First-principles data

Q: What does PBEsol give for the (100) surface of FeB-type YPt (10.4 Å thick film)?
A: The work function φ is 2.6 eV.

Task: estimate the PBE result for the (0001) surface of hcp Co (space group P63/mmc, No. 194) (5.9 Å thick film) (remark: doubtful: it includes the strain energy of another functional's geometry).
Answer: specific surface energy 2.1 J m⁻²
Measurements on Co (β (HCP), P63/mmc) find a mean surface energy of 2.1 J/m².

Task: estimate the r2SCAN+D3(BJ) result for a thin film exposing the (001) face of MgAg2 (film thickness ca. 10 Å, {0001} surface in the underlying hexagonal setting).
Answer: DOS near EF (about ±0.2 eV) 0.291 states/eV per atom

Q: What does r2SCAN give for L10 CuNi?
A: The K0 is 196 GPa.

Q: What does PBE give for Ge substituting for Sb in AlGa3Sb4 (space group P-43m) (12.5% Ge)?
A: The length of lattice vector a is 6.156 Å, the doped-site bond distance d_avg, averaged over the 4 nearest neighbours is 2.512 Å and the ΔV/V (per-atom volumes) is -2.585 %.

Task: estimate the r2SCAN result for a neutral C interstitial in ZnAg3 (space group P63/mmc) (24-atom cell) (remark: doubtful).
Answer: DOS near EF (about ±0.4 eV) 0.264 states/eV per atom

Task: estimate the LDA result for an O substitutional on C (O(C)) (site 1 of 3) in Ti6C5N (space group C2/m, No. 12) (substitution level 1/15).
Answer: DOS near EF (about ±0.4 eV) 0.239 states/eV per atom

Q: What does HSE06+D3(BJ) give for Ga3Al2P5 (space group R3m)?
A: The calculated bandgap is 2.3 eV.

Q: What does PBEsol give for a (001) film of PdAu (about 12 Å thick ({111} on the underlying cubic axes), with Pt for the outermost Pd)?
A: The work function φ is 5.7 eV.

Q: What does GFN1-xTB (tight binding) give for a neutral S-on-Se antisite (site 2 of 5) in W3MoS3Se5 (space group P3m1) (36-atom cell)?
A: The calculated largest energy gap near the Fermi level is 1.040 eV and the calculated highest occupied to lowest unoccupied eigenvalue gap is 1.040 eV.

Q: What does PBE give for the (100) surface of D023 ZrAl3 (10.0 Å thick film)?
A: The DOS near EF (about ±0.2 eV) is 0.426 states/eV per atom.

Task: estimate the r2SCAN result for ordered In0.5Al0.25Ga0.25P0.75As0.25 (space group Amm2, No. 38).
Answer: length of lattice vector a 4.052 Å, lattice constant b 8.073 Å and unit-cell parameter c 11.50 Å

Task: estimate the AM05 result for rock-salt YS (space group Fm-3m).
Answer: volume per atom 20 Å³ per atom
Measurements on it find a volume of 20.65 Å³/atom (diffraction).

Task: estimate the PBE result for MoSi3C4 (space group P-43m, No. 215) (remark: not the ground state; doubtful).
Answer: DOS near EF (about ±0.4 eV) 0.340 states/eV per atom and max. atomic spin moment ms 1.227 μB

Q: What does PBEsol give for an O substitutional on N (O(N)) in c-BN (substitution level 1/27)?
A: The length of lattice vector a is 3.612 Å, the doped-site bond distance d_avg, averaged over the 4 nearest neighbours is 1.653 Å and the ΔV/V (per-atom volumes) is 0.341 %.

Q: What does LAK give for a freestanding sheet of SnSSe (space group P3m1, No. 156) (2 ML)?
A: The me* is 0.37 m₀.